With SevenNet-l3i5 (machine-learned potential), we obtain for CaRu2SiGe [I4mm] a volume of 17.9 Å³ per atom.
Calculations on InSn intermetallic [I4_1/amd] with SOGGA yield a density of states within about 0.2 eV of the Fermi level of 0.473 states/eV per atom and a mean Fermi velocity of 12.21 10⁵ m/s.
With optB86b-vdW, we obtain for Mo3In intermetallic [Cmmm] a volume of 16.8 Å³ per atom.
With DFT-LDA, we obtain for ordered Cs0.5Rb0.5CaAs [P4mm] a formation energy of -0.92 eV per atom.
Calculations on zinc-blende gallium phosphide [F-43m] with DFT-LDA yield a volume of 20.1 Å³ per atom. Experimentally, it has a volume of 20.24 Å³/atom (diffraction).
With PET-OMat-S (machine-learned potential), we obtain for MnAlIn intermetallic [Imma] (remark: not the ground state) a bulk modulus of 95 GPa.
Calculations on ordered ZnS0.75Te0.125Se0.125 [Pm] with MACE-MPA-0 (machine-learned potential) yield a lowest optical phonon at the zone centre (negative if imaginary) of 60.15 cm⁻¹.
With DFT (PBEsol), we obtain for AuSbSe2 [R-3m] a lowest optical phonon at the zone centre (negative if imaginary) of 33.76 cm⁻¹.
With DFT (PBEsol), we obtain for AlBP2 [P-4m2] a lowest optical phonon at the zone centre (negative if imaginary) of 100.6 cm⁻¹.
Calculations on BaIn2 intermetallic [Fd-3m] with DFT (PBEsol) yield a formation energy of -0.50 eV per atom.
With TPSS, we obtain for CaMgAu2Sn intermetallic [I-4m2] (remark: doubtful: it includes the strain energy of another functional's geometry) a formation energy of -0.54 eV per atom.
With HSE06 hybrid DFT, we obtain for ordered FeSi0.25Ge0.75 [Im-3m] a transverse speed of sound in a polycrystal of 2.157 km/s and an elastic Debye temperature of 326.9 K.
With SCAN+rVV10, we obtain for InGaAl2N4 [P3m1] a volume of 11.8 Å³ per atom.
With HSE06 hybrid DFT, we obtain for Cs2RbNi3H9 [R-3m] a density of states within about 0.4 eV of the Fermi level of 0.206 states/eV per atom.
With HSE06 hybrid DFT, we obtain for V4CrFe intermetallic [P4/mmm] (-1% biaxial strain in the (001) plane) a volume of 11.9 Å³ per atom.
Calculations on NiAgGaAl [F-43m] with HSE06 hybrid DFT yield a calculated band gap of 0.00 eV.